Calculated properties

Crystal, Symmetry, System, Theory, Calculated bandgap energy [eV], measured
Bi3P4, -, free-standing 2D crystal, GGA-PBE, 0.00, -
Pb2BiTaO6, R-3, -, GW (G₀W₀@PBE), 2.23, -
monoclinic InGa3Al2P6, "Cm, No. 8", under biaxial strain of +1.6% in the (100) plane, HSE06@PBE, 1.96, -
rhombohedral MgGeN2, "R3m, No. 160", at a pressure of 15 GPa, PBEsol+D3(BJ), 0.63, "MgGeN2 (Pna21): band gap = 4.28 eV (film, optical transmittance)"